Computed values

trigonal MoN2Zr (space group P312)
functional: DFT-PBEsol
basal-plane resistivity due to electron-phonon scattering at 300 K: 62.45 micro-ohm cm
c-axis ρe-ph at 300 K: 69.84 micro-ohm cm
λ: 0.623
electron MFP at 300 K: 4.012 nm

HfZrSnS6 (space group R3), at 0.5 GPa
functional: HSE06+D3(BJ)
cell volume per atom: 21.4 Å^3/atom

orthorhombic AlHfIn3V2 (space group Fmm2)
functional: PET-OMat-S (machine-learned potential)
Voigt–Reuss–Hill shear modulus: 50.80 GPa
Hill-averaged Young's modulus: 130.5 GPa
frequency of the highest optical mode at Γ in the computed cell: 307.0 cm-1
enthalpy of mixing ΔH_mix from the I4/mmm end members HfV2In4 and HfV2Al4: 23.77 meV atom⁻¹
Hill-averaged Poisson ratio: 0.284
polycrystalline longitudinal sound velocity: 4.527 km s⁻¹

trigonal ordered Hf1.5Ti0.5AlC (space group P3m1)
functional: DFT-HSE06
computed electronic band gap: 0.00 eV

trigonal Al2NP (space group P3m1), +1.6% biaxial strain in the (11-20) plane, other dimensions held
functional: DFT-PBEsol
remark: without LO-TO splitting
top zone-centre optical mode: 617 cm-1

monoclinic AgO6P3 (space group P2/m)
functional: DFT-r2SCAN
cell volume per atom: 14.4 Å^3/atom

orthorhombic GaInLu3N5 (space group Imm2)
functional: DFT-PBEsol
heat of formation: -1.10 eV atom⁻¹

Cu2MgSiS2Te2 (space group Fmm2)
functional: HSE12+SOC
bulk modulus B0: 57 GPa

In5P2As3 (space group I-4m2), on the lattice of In5P2Sb3
functional: DFT-r2SCAN
avg. NN distance rNN: 2.715 Å
mean bond length between the As site and its 4 nearest neighbours: 2.749 Å

rhombohedral ordered Cd0.75Zn0.25Te (space group R3m)
functional: DFT-r2SCAN
heat of formation: -0.55 eV atom⁻¹

Ta5MoN6 (space group Imm2)
functional: DFT-PBEsol
N(E) within ~0.4 eV of EF: 0.287 states/eV per atom
Voigt–Reuss–Hill shear modulus: 176.1 GPa
Hill-averaged Young's modulus: 448.9 GPa
Hill-averaged Poisson ratio: 0.275
polycrystalline longitudinal sound velocity: 6.479 km s⁻¹
polycrystalline shear wave velocity: 3.611 km s⁻¹

Sr4HfPbO8 (space group P2/m), +4.5% shear strain between [001] and [010]
functional: evGW0@PBEsol
computed electronic band gap: 3.31 eV

tetragonal ordered Zr0.25Ti0.75C (space group I4/mmm)
functional: GAM
N(E) within ~0.2 eV of EF: 0.159 states/eV per atom

rhombohedral Cl2HLa (space group R3m)
functional: HSE06+D3
minimum optical phonon frequency ω_min at the Γ point (imaginary modes negative): 146.6 cm-1

orthorhombic yttrium oxyorthogermanate (Y2GeO5) (space group Cmc2_1)
functional: DFT-r2SCAN
cell volume per atom: 13.4 Å^3/atom
experimental value: Y2GeO5 (C2/c): volume 14.09 Å³/atom (300 K, diffraction)

Ru3As7P5 (space group P1)
functional: DFT-HSE06
cell volume per atom: 17.3 Å^3/atom

rhombohedral AsBa3H3P2Zn3 (space group R3)
functional: DFT-PBEsol
hole effective mass mh* harmonically averaged over directions: 1.175 m₀
Voigt–Reuss–Hill shear modulus: 39.68 GPa
Hill-averaged Young's modulus: 96.31 GPa
C11: 128.9 GPa
C12: 34.02 GPa

Ga2SnGeSe2 (space group R3m)
functional: r2SCAN+rVV10
remark: without LO-TO splitting
top zone-centre optical mode: 288 cm-1

orthorhombic ordered LiNi2As1.5P0.5 (space group Amm2)
functional: PET-OMat-S (machine-learned potential)
Voigt–Reuss–Hill shear modulus: 20.54 GPa
Hill-averaged Young's modulus: 57.26 GPa
frequency of the highest optical mode at Γ in the computed cell: 370.6 cm-1
enthalpy of mixing ΔH_mix from the I4/mmm end members LiNi2P2 and LiNi2As2: 4.241 meV atom⁻¹
Hill-averaged Poisson ratio: 0.394
polycrystalline longitudinal sound velocity: 4.570 km s⁻¹

monoclinic ordered Mg0.25Zn0.25Cd0.5Te (space group Cm)
functional: DFT-r2SCAN
remark: without LO-TO splitting
top zone-centre optical mode: 259 cm-1

TaSnSi2CGe3 (space group Cm)
functional: PET-MAD-S 1.6 (machine-learned potential)
cell volume per atom: 20.9 Å^3/atom

hexagonal tricopper silicide (Cu3Si) (space group P6_3/mmc)
functional: HSE12
computed electronic band gap: 0.00 eV

Y3AgAl5 (space group P-62m)
functional: PET-MAD-S 1.6 (machine-learned potential)
Voigt–Reuss–Hill shear modulus: 46.85 GPa
Hill-averaged Young's modulus: 115.4 GPa
C11: 123.7 GPa
C12: 44.14 GPa
C13: 47.67 GPa
C33: 118.8 GPa

tetragonal CaCdK2Sb2 (space group P-4m2)
functional: PET-MAD-S 1.6 (machine-learned potential)
C44: 10.46 GPa
Hill-averaged Poisson ratio: 0.243
polycrystalline longitudinal sound velocity: 3.262 km s⁻¹
polycrystalline shear wave velocity: 1.901 km s⁻¹
Debye temperature from elastic wave velocities: 192.5 K